Calculated properties

PBEsol run on SiO2, (0001) film, about 7 Å thick finished: calculated smallest direct gap = 3.582 eV
PBE+D3 run on BiSbTe3 (space group P2/m, No. 10), sheet, 2 layers finished: calculated smallest direct gap = 0.484 eV
HSEsol run on GeS (space group R3m), (11-20) surface, 7.5 Å film (remark: doubtful: the cells may differ in a second way, such as a distortion that only some of them made, so their differences needn't come from the stated change) finished: calculated smallest direct gap = 1.398 eV; vs experimental value: bulk GeS (Pnma): smallest direct gap 1.6 eV (single crystal, room-temperature absorption)
HSE06@PBE run on ordered In0.5Ga0.5S0.5Se0.5 (space group P63mc, No. 186), sheet, 1 layer finished: calculated smallest direct gap = 2.190 eV
AM05 run on Pb3SeTe2(110) surface (space group I4/mmm, No. 139), 6.3 Å film finished: calculated smallest direct gap = 1.072 eV
LDA run on InSbSeTe2 (space group R3m, No. 160), sheet, 1 layer finished: calculated smallest direct gap = 0.876 eV
HSE06 run on Na2ClF(110) surface (space group P4/mmm, No. 123), 13.3 Å film finished: calculated smallest direct gap = 6.673 eV
HSE06@PBE run on InGaO3 (space group R-3) finished: calculated smallest direct gap = 3.219 eV; vs experimental value: InGaO3 (β-Ga2O3 type, C2/m): band gap 3.3 eV (approximate)
rVV10 run on Tl2O (space group R-3m), sheet, 2 layers finished: calculated smallest direct gap = 0.889 eV
GLLB-SC run on ordered Sn0.5Ge0.5O2 (space group P-421m, No. 113) finished: calculated smallest direct gap = 2.918 eV
r2SCAN run on Sc2InN3(110) surface (space group I4/mmm, No. 139), 6.7 Å film finished: calculated smallest direct gap = 1.751 eV
GLLB-SC run on rock-salt BaS (space group Fm-3m), (110) surface, 20.2 Å film finished: calculated smallest direct gap = 4.072 eV; vs experimental value: bulk BaS (NaCl structure, Fm-3m): smallest direct gap 3.94 eV (2 K, at X)
HSE06 run on NaBiO2(001) surface (space group C2/c, No. 15), 9.6 Å film finished: calculated smallest direct gap = 2.946 eV
optB88-vdW run on ordered W0.5Mo0.5Te2 (space group C2/m, No. 12), sheet, 1 layer finished: calculated smallest direct gap = 0.974 eV
HSE06@PBE run on ordered Sn0.25Si0.75(100) surface (space group C2/m, No. 12), 6.6 Å film, hydrogen-capped finished: calculated smallest direct gap = 1.816 eV
PBE0@PBE run on CdZnCl2Br2 (space group Cm), sheet, 1 layer finished: calculated smallest direct gap = 5.624 eV
HSE06@PBE run on ordered W0.5Mo0.5O3 (space group Pm, No. 6), sheet, 1 layer finished: calculated smallest direct gap = 3.783 eV
r2SCAN run on ordered Sn0.5Ge0.5S0.5Se0.5 (space group R3m, No. 160) finished: calculated smallest direct gap = 0.426 eV
HSEsol run on ScAlSe3 (space group P3m1, No. 156) finished: calculated smallest direct gap = 2.124 eV
HSEsol run on ordered Hf0.5Ti0.5Se2(010) surface (space group Pc, No. 7), 19.4 Å film finished: calculated smallest direct gap = 1.112 eV
PBE+D3(BJ) run on SnPtS4 (space group P2/m, No. 10), sheet, 1 layer finished: calculated smallest direct gap = 1.729 eV
HSE06@PBE run on GaAl2Sb3, (11-20) film, about 9 Å thick ({110} on the underlying cubic axes), with As for the outermost Sb finished: calculated smallest direct gap = 1.417 eV
HSEsol run on ordered HgSe0.5Te0.5(11-20) surface (space group R3m, No. 160), 4.5 Å film finished: calculated smallest direct gap = 1.897 eV
HSE06 run on GaAl2P3(11-20) surface (space group P3m1, No. 156), 5.8 Å film finished: calculated smallest direct gap = 1.256 eV